formula & space group & case & experiment & functional & remark & result \\
\hline
CSiO4 & P-3m1 & - & - & r2SCAN meta-GGA & doubtful & directional harmonic mean hole mass ⟨1/m$_h$*⟩⁻¹ 1.279 m_0 \\
Al$_2$ScLaO$_6$ & P$\bar{3}$m1 & +1% isotropic strain within the (10$\bar{1}$0) plane & - & PW91 & - & directional harmonic mean hole mass ⟨1/m$_h$*⟩⁻¹ 1.761 m_0 \\
ordered Hf$_{0.25}$Zr$_{0.75}$O$_2$ & Pmm2 & +1.6% isotropic strain within the (100) plane & - & GGA-PBE & - & directional harmonic mean hole mass ⟨1/m$_h$*⟩⁻¹ 1.264 m_0 \\
SnF$_2$Br$_2$ & Cmmm & -2.4% isotropic strain within the (010) plane & - & DFT-LDA & doubtful & directional harmonic mean hole mass ⟨1/m$_h$*⟩⁻¹ 1.614 m_0 \\
Sr$_3$PCl$_3$ & Pm$\bar{3}$m & - & - & GGA-PBEsol & - & directional harmonic mean hole mass ⟨1/m$_h$*⟩⁻¹ 0.386 m_0; Voigt–Reuss–Hill shear modulus 23.57 GPa; Hill-averaged Young's modulus 58.41 GPa; elastic tensor component C$_{11}$ 91.27 GPa; elastic tensor component C$_{12}$ 10.31 GPa \\
ordered Sc$_{0.4}$In$_{0.2}$Al$_{0.4}$N & I4/mmm & [001] axis strained uniaxially by +1% & - & r2SCAN meta-GGA & doubtful & directional harmonic mean hole mass ⟨1/m$_h$*⟩⁻¹ 0.379 m_0 \\
HfZrTi2O8 & Imm2 & +1.6% biaxial strain in the (001) plane & - & GGA-PBEsol & - & directional harmonic mean hole mass ⟨1/m$_h$*⟩⁻¹ 2.768 m_0; energy relative to the unstrained structure 5.910 meV per atom; ⟨σ$_∥$⟩ (tension positive) 5.317 GPa \\
ordered Ti$_{1.5}$Hf$_{1.5}$N$_4$ & Imm2 & - & - & DFT-LDA & doubtful & directional harmonic mean hole mass ⟨1/m$_h$*⟩⁻¹ 0.696 m_0 \\
ScGa2Al3N6 & P3m1 & - & - & RPBE & - & directional harmonic mean hole mass ⟨1/m$_h$*⟩⁻¹ 0.718 m_0 \\
gallium vanadate & Cmmm & - & - & LAK & - & directional harmonic mean hole mass ⟨1/m$_h$*⟩⁻¹ 1.825 m_0 \\
beta-silicon nitride & - & -1% isotropic strain within the (10$\bar{1}$0) plane & - & GGA-PBE & - & directional harmonic mean hole mass ⟨1/m$_h$*⟩⁻¹ 1.017 m_0; energy relative to the unstrained structure 3.053 meV per atom; ⟨σ$_∥$⟩ (tension positive) -4.609 GPa \\
scandium niobate & P$\bar{4}$m2 & at the lattice parameters of YNbO$_4$ & - & GGA-PBEsol & doubtful & directional harmonic mean hole mass ⟨1/m$_h$*⟩⁻¹ 1.779 m_0 \\
tetragonal LaOBiS$_2$ & - & under uniaxial strain of +1.5% in the [110] direction, other dimensions fixed & - & r2SCAN+rVV10 & - & directional harmonic mean hole mass ⟨1/m$_h$*⟩⁻¹ 0.258 m_0; energy relative to the unstrained structure 2.600 meV per atom; uniaxial tensile stress (negative in compression) 2.392 GPa \\
B3 aluminum antimonide & - & +1% isotropic strain within the (111) plane & unstrained AlSb (F-43m): hole mass 0.4 m_e & GGA-PBE & - & directional harmonic mean hole mass ⟨1/m$_h$*⟩⁻¹ 0.164 m_0; energy relative to the unstrained structure 2.046 meV per atom; ⟨σ$_∥$⟩ (tension positive) 1.072 GPa \\
HfGe$_2$SiO$_8$ & P3 & - & - & GGA-PBE & - & directional harmonic mean hole mass ⟨1/m$_h$*⟩⁻¹ 2.762 m_0 \\
Cd$_6$Te$_5$Se & P31m & - & - & GGA-PBE & - & directional harmonic mean hole mass ⟨1/m$_h$*⟩⁻¹ 0.161 m_0 \\
GeSi5N8 & Pm & -3% biaxial strain in the (001) plane, other dimensions held & - & GFN1-xTB (tight binding) & - & directional harmonic mean hole mass ⟨1/m$_h$*⟩⁻¹ 1.879 m_0; energy relative to the unstrained structure 29.47 meV per atom; ⟨σ$_∥$⟩ (tension positive) -14.41 GPa \\
ordered W$_{0.75}$Mo$_{0.25}$O$_3$ & P4mm & at 8 gigapascals & - & GGA-PBEsol & doubtful & directional harmonic mean hole mass ⟨1/m$_h$*⟩⁻¹ 1.607 m_0 \\
baddeleyite (zirconia) & - & +1.5% isotropic strain within the (001) plane & - & AM05 & - & directional harmonic mean hole mass ⟨1/m$_h$*⟩⁻¹ 2.381 m_0 \\
YTeI & - & 2D sheet & - & r2SCAN meta-GGA & - & directional harmonic mean hole mass ⟨1/m$_h$*⟩⁻¹ 0.646 m_0; mean 2D Young's modulus 30.71 N/m \\
In$_2$Sc$_5$YN$_8$ & R3m & [11$\bar{2}$0] axis strained uniaxially by +4.5% & - & r2SCAN meta-GGA & - & directional harmonic mean hole mass ⟨1/m$_h$*⟩⁻¹ 0.553 m_0; uniaxial tensile stress (negative in compression) 13.43 GPa \\
ordered Ge$_{0.25}$Si$_{0.75}$O$_2$ & P$\bar{4}$ & under uniaxial strain of +3% in the [100] direction, other dimensions fixed & - & GGA-PBEsol & doubtful & directional harmonic mean hole mass ⟨1/m$_h$*⟩⁻¹ 4.427 m_0 \\
Ti$_2$LaKO$_6$ & Fm$\bar{3}$m & - & - & PBEsol+U & doubtful & directional harmonic mean hole mass ⟨1/m$_h$*⟩⁻¹ 1.205 m_0 \\
MgMnO3 & I4/mcm & - & MgMnO3 (R-3): ordered moment 2.527 μB (for Mn, 3 K, powder neutron diffraction) & GGA-PBEsol & - & directional harmonic mean hole mass ⟨1/m$_h$*⟩⁻¹ 2.316 m_0; maximum local spin moment 2.479 μ_B \\